DFT results

orthorhombic AsBaGeRh2 (Fmm2) by SOGGA -> volume 20.5 Å³ per atom
tetragonal CuPt3 (P4/mmm) by HSE06 (remark: doubtful: it includes the strain energy of another functional's geometry) -> formation energy -0.08 eV per atom
Gd2S3-type Sc2O3 (Pnma) by r2SCAN -> lattice constant a 5.613 Å, lattice constant b 3.049 Å, lattice constant c 12.07 Å, density 4.436 g/cm³, mean distance to the nearest neighbour 2.093 Å, mean distance from Sc to its 7 nearest neighbours 2.202 Å; vs measured: Sc2O3 (cubic, Ia-3): density = 3.86 g/cm³ (293 K)
WMo5Pt2 (P-4m2) by HSE06 (remark: doubtful) -> density of states within about 0.2 eV of the Fermi level 0.703 states/eV per atom
antifluorite dimagnesium carbide by r2SCAN+D4 (remark: without LO-TO splitting) -> highest zone-center phonon 420 cm⁻¹
orthorhombic Pd2Ta (Immm), uniaxial [001] strain of -0.75% by PBEsol -> density of states within about 0.2 eV of the Fermi level 0.585 states/eV per atom, mean Fermi velocity 5.316 10⁵ m/s, energy relative to the unstrained cell 0.702 meV/atom, uniaxial stress, positive in tension -2.038 GPa
trigonal HgMgTe2 (P3m1) by WC -> formation energy -0.48 eV per atom
orthorhombic CoPt (Pmma) by PBEsol (remark: not the ground state) -> magnetic moment 0.00 μB per atom; vs measured: CoPt (P4/mmm): saturation moment per atom = 1.2 μB (magnetization)